First-principles data

compound  space group  system  functional  calculated electronic band gap [eV]  observed
Ru  Fm-3m  -  r2SCAN+rVV10  0.00  Ru (P63/mmc): band gap = 0 eV (a metal, no gap)
NbRhCoAg  Pmmm  +3% biaxial strain in the (001) plane  WC  0.00  -
CrP  P6_3/mmc  -  r2SCAN  0.00  -
Ba2InTaO6  P4/mmm  -  HSE06@PBE  2.29  -
β-Ge3N4  P63/m  started as P63/m  LDA  2.19  -
wurtzite InP  P63mc  -  B3PW91  1.48  InP (P63mc): band gap = 1.42 eV (nanostructure, 300 K, photoluminescence)
stannite-type Cu2MnSnS4  -  (001) in-plane biaxial strain of +1.5%  LDA  0.00  unstrained Cu2MnSnS4 (stannite, I-42m): band gap = 1.59 eV (direct)
Pb2ZrTiO6  Fm-3m  in the unit cell of Ba2ZrTiO6  HSE06  3.76  -
BaSrTi2O6  Pm  -  r2SCANh  3.22  Ba0.5Sr0.5TiO3 (alloy, Pm-3m): optical gap = 3.96 eV (film)
RuO4  C2/c  ε_[001] = +1.6%, uniaxial  HSE06@PBE  3.71  -
BPO4  I222  ε_[100] = +3%, uniaxial  LDA  5.54  -
GaB2N2Sb  Cm  at 2 GPa  r2SCAN  0.00  -
LiI  Fm-3m  at 2 GPa  GW (G0W0@PBE)  6.04  LiI (NaCl structure, Fm-3m) at ambient pressure: band gap = 6.1 eV
ordered Ti0.5Zr0.5O2  R-3m  pressurized to 9 GPa  GW (G0W0@PBE)  2.99  Ti0.5Zr0.5O2 (alloy, Pbcn) at ambient pressure: band gap = 3.65 eV (diffuse reflectance at room temperature)
YGa2N3  P3m1  -  GW (G0W0@PBE)  1.92  -
Sr3P4  Fdd2  in the unit cell of Sr3As4  PBEsol  0.88  -